Simulation summary

With rev-vdW-DF2, we obtain for Sn₅Ge₂Si₃ (R3m) a volume of 29 A^3/atom.

Calculations on CsNa₂Au₃ intermetallic (P4/mmm) with r2SCAN yield a calculated density of 8.101 g cm⁻³, an average nearest-neighbour interatomic distance of 3.076 Å, a unit-cell edge length a of 3.780 Å, a c of 11.04 Å and an average distance from the Na site to its 8 nearest neighbors of 3.049 Å.

Calculations on Sr2Zn4InGaGe2 (Amm2) with PET-OMAD-S (machine-learned potential) yield a VRH shear modulus G of 31.70 GPa, a Hill-averaged Young's modulus of 79.93 GPa, a Voigt-Reuss-Hill Poisson ratio ν_VRH of 0.261, a longitudinal sound speed in the polycrystalline material of 3.974 km s⁻¹, a shear sound speed (polycrystalline) of 2.261 km s⁻¹ and a Debye temperature from elastic constants of 273.3 K.

With r2SCAN, we obtain for Pb₂Zn₃S₂Se₃ (R3m) a lowest optical phonon frequency at Γ (imaginary shown as negative) of -27.30 cm^-1.

With r²SCAN+D3(BJ), we obtain for magnesium cadmium vanadium oxide (MgCdVO₄) (Cm) (remark: doubtful) a hole effective mass (harmonic mean over directions) of 4.016 m0.

Calculations on WV₃Si₃Ge (Pm) with PBEsol yield a room-temperature resistivity of 22 μΩ-cm.

Calculations on SrMg₂Bi₂ intermetallic (P3̄m1) with HSE12s yield a calculated band gap of 1.1 eV.

With PBEsol, we obtain for magnesium cyanamide (R3̄m) ((112̄0)-plane biaxial strain: -1%) a calculated smallest valence-to-conduction band gap at the same k-point of 4.451 eV.

With WC, we obtain for lithium indium oxide (P3m1) a CBM effective mass of 0.33 m0.

With WC, we obtain for magnesium zinc selenide (Mg₄ZnSe₅) (I4̄m2) a compression modulus of 53 GPa.

With HSE06, we obtain for AlVO4 (F-43m) (+2% biaxial strain in the (001) plane) a volume of 21 A^3/atom.

With HSE06, we obtain for CaF2-type cobalt disilicide (-2% uniaxial deformation along [111]) a calculated band gap of 0.0 eV.

Calculations on Ba2HFI2 (P-4m2) with PBEsol yield a volume of 27 A^3/atom.

With SevenNet-0 (machine-learned potential), we obtain for InYO2 (P63/mmc) (on the lattice of InBiO2) a lowest optical phonon frequency at Γ (imaginary shown as negative) of -33.19 cm^-1.

Calculations on nickel germanide (P2₁3) with PET-OMAD-S (machine-learned potential) yield a volume of 13 A^3/atom. In experiments on NiGe (Pnma), the volume is 13.40 Å³/atom (diffraction).

With LDA, we obtain for alpha-PbO (P4/nmm) (+0.8% uniaxial strain along [100]) a calculated band gap of 1.0 eV. In experiments on unstrained PbO (tetragonal alpha-PbO, P4/nmm), the band gap is 1.9 eV (optical measurement).

With BEEF-vdW, we obtain for Mo₂RhNi intermetallic (Pmmm) an E_form of -0.1 eV/atom.

Calculations on BaCdOSe (P6₃mc) ((0001) in-plane biaxial strain of +1.5%, no out-of-plane cell relaxation) with r²SCAN+D4 yield a lowest optical phonon frequency at Γ (imaginary shown as negative) of 40.39 cm^-1, an ε∞ (isotropic average) of 4.947, a static refractive index n(0) averaged over directions of 2.224 and a birefringence (ne − no) of -0.229.

Calculations on K₂CaGeO₄ (I4̄) with BLYP+U (remark: doubtful: it relaxed to a cell whose proportions differ from the given one's by over 8%) yield a volume of 19 A^3/atom.

Calculations on Al4Pb (I4/m) with r2SCAN (remark: without LO-TO splitting) yield a top zone-centre optical mode of 272 cm^-1.

Calculations on InAlO2 (Pna21) with r2SCAN yield a CBM effective mass of 0.78 m0.

Calculations on magnesium germanium nitride (P3m1) with r2SCAN yield an elastic modulus C33 of 293.9 GPa, an elastic modulus C44 of 61.37 GPa, a Voigt-Reuss-Hill Poisson ratio ν_VRH of 0.269, a longitudinal sound speed in the polycrystalline material of 7.606 km s⁻¹, a shear sound speed (polycrystalline) of 4.273 km s⁻¹ and a Debye temperature from elastic constants of 619.5 K.

Calculations on Mg2La2Ag2Si3Ge (C2) with r²SCAN+SOC yield a N(E) within ~0.4 eV of EF of 0.376 states/eV per atom and an E_mix (ref. MgLaAgSi₂ and MgLaAgGe₂, both I4̄m2) of 0.980 meV/atom.

Calculations on indium gallium phosphide (InGa₆P₇) (R3m) ((0001)-plane biaxial strain: +2%) with HSE06 yield an εzz (z normal to the (0001) plane) of -0.866 %.

With r2SCAN, we obtain for In₃P₂N (Imm2) an E_form of -0.2 eV/atom.

With PBEsol, we obtain for Ta₅Mo intermetallic (C2/m) (remark: without LO-TO splitting) a top zone-centre optical mode of 206 cm^-1.

With HSE12s+SOC, we obtain for Ta2Se (P4/nmm) a N(E) within ~0.2 eV of EF of 0.555 states/eV per atom.

With PBEsol, we obtain for silver cadmium iridium hydride (AgCdIrH₆) (F4̄3m) an elastic modulus C44 of 2.29 GPa, a Voigt-Reuss-Hill Poisson ratio ν_VRH of 0.471, a longitudinal sound speed in the polycrystalline material of 3.237 km s⁻¹, a shear sound speed (polycrystalline) of 0.756 km s⁻¹ and a Debye temperature from elastic constants of 123.8 K.

With r2SCAN, we obtain for In₆P₂As₃Sb (P3m1) a calculated density of 5.303 g cm⁻³, an average nearest-neighbour interatomic distance of 2.622 Å, a unit-cell edge length a of 4.312 Å, a c of 21.34 Å and an average distance from the In site to its 4 nearest neighbors of 2.652 Å.

Calculations on zirconium antimonide (Zr₃Sb) (Pmmn) with PET-MAD-S 1.6 (machine-learned potential) yield a volume of 22 A^3/atom.

Calculations on Ni₄Mg₂In₅Sn intermetallic (P4̄2m) with r2SCAN yield a N(E) within ~0.4 eV of EF of 0.474 states/eV per atom, a max. Γ phonon freq. (computed cell) of 239.9 cm^-1 and an E_mix (ref. Ni₄Mg₃In₅ and Ni₄In₅Sn₃, both P4̄3m) of -4.222 meV/atom.

With SG4, we obtain for ScInS2 (R3m) (-2.4% biaxial strain in the (0001) plane) a volume of 21 A^3/atom.